Simulation summary

| crystal | symmetry | system | method | remark | result | experiment |
|---|---|---|---|---|---|---|
| Al2BAs3 | I-4m2 | neutral aluminum vacancy (VAl), 30 atoms per supercell | DFT-HSE06 | doubtful: a missing or small moment may come from starting with too little spin, or none | calculated largest E_g near the Fermi energy 0.719 eV; total magnetic moment per cell 0.250 Bohr magnetons; largest single-site spin moment (m_max) 0.057 Bohr magnetons | - |
| Ca6TiO8 | Fm-3m | - | DFT (LDA) | - | calculated largest E_g near the Fermi energy 3.490 eV; calculated ε(lowest unoccupied) − ε(highest occupied) 3.490 eV | - |
| AlIn5P6 | C2 | tin at the phosphorus position (SnP) (site 3 of 3), on 1 of 18 sublattice sites | DFT-PBEsol | doubtful: it relaxed to a cell whose proportions differ from the given one's by over 8% | calculated largest E_g near the Fermi energy 0.572 eV; calculated ε(lowest unoccupied) − ε(highest occupied) 0.000 eV | - |
| Mo2AlLiO8 | P-1 | - | DFT-HSE06 | - | calculated largest E_g near the Fermi energy 5.329 eV; calculated ε(lowest unoccupied) − ε(highest occupied) 5.329 eV | - |
| Hg3Cd5Se6Te2 | P1 | neutral selenium vacancy (VSe) (site 3 of 6), 32 atoms per supercell | DFT-r2SCAN | - | calculated largest E_g near the Fermi energy 0.809 eV; calculated ε(lowest unoccupied) − ε(highest occupied) 0.809 eV | - |
| GeAsSe | - | phosphorus at the arsenic position (PAs) in a sheet, on 1 of 12 sublattice sites | DFT (LDA) | - | calculated largest E_g near the Fermi energy 0.498 eV; calculated ε(lowest unoccupied) − ε(highest occupied) 0.498 eV | - |
| LiH2AsOF6 | Imma | magnesium at the lithium position (MgLi), on 1 of 4 sublattice sites | DFT-r2SCAN | - | calculated largest E_g near the Fermi energy 3.544 eV; calculated ε(lowest unoccupied) − ε(highest occupied) 0.773 eV | - |
| hexagonal YGaO3 | P63cm | Nb substituting for Ga, 1 in 6 | r2SCANh | - | calculated largest E_g near the Fermi energy 2.112 eV; calculated ε(lowest unoccupied) − ε(highest occupied) 2.097 eV | - |
| ZnCdO2 | Cmmm | neutral oxygen vacancy (VO) (next to 2 Cd and 2 Zn), 32 atoms per supercell | DD-r2SCANH | - | calculated largest E_g near the Fermi energy 2.356 eV; calculated ε(lowest unoccupied) − ε(highest occupied) 2.356 eV | - |
| LaSF | Pnma | - | DFT-HSE06 | - | calculated largest E_g near the Fermi energy 4.085 eV; calculated ε(lowest unoccupied) − ε(highest occupied) 4.085 eV | LaSF (P4/nmm): optical gap 2.8 eV (at an unstated temperature) |
| orthorhombic BeSiN2 | Pna21 | Au substituting for Be, 1 in 8 | DFT-HSE06 | - | calculated largest E_g near the Fermi energy 3.741 eV; calculated ε(lowest unoccupied) − ε(highest occupied) 1.445 eV; total magnetic moment per cell 1 Bohr magnetons; largest single-site spin moment (m_max) 0.372 Bohr magnetons | - |
| B3 BeTe | - | sulfur at the tellurium position (STe), on 1 of 27 sublattice sites | DFT (LDA) | - | calculated largest E_g near the Fermi energy 2.655 eV; calculated ε(lowest unoccupied) − ε(highest occupied) 2.655 eV | undoped BeTe (F-43m): band gap 2.8 eV (indirect) |
| Cd7SSe2Te4 | Cm | - | DFT-HSE06 | - | calculated largest E_g near the Fermi energy 1.270 eV; calculated ε(lowest unoccupied) − ε(highest occupied) 1.270 eV | - |
| CuAlCl4 | Pna21 | Br substituting for Cl (site 1 of 4), 1 in 16 | DFT-HSE06 | - | calculated largest E_g near the Fermi energy 4.519 eV; calculated ε(lowest unoccupied) − ε(highest occupied) 4.519 eV | undoped CuAlCl4 (P-42c): optical gap 4.39 eV (powder, diffuse reflectance) |
| AlIn6P7 | R3m | - | DFT-HSE06 | - | calculated largest E_g near the Fermi energy 1.618 eV; calculated ε(lowest unoccupied) − ε(highest occupied) 1.618 eV | - |
| ReO2F3 | P21/c | nitrogen at the oxygen position (NO) (site 2 of 2), on 1 of 16 sublattice sites | PBEsol0 | doubtful | calculated largest E_g near the Fermi energy 3.664 eV | - |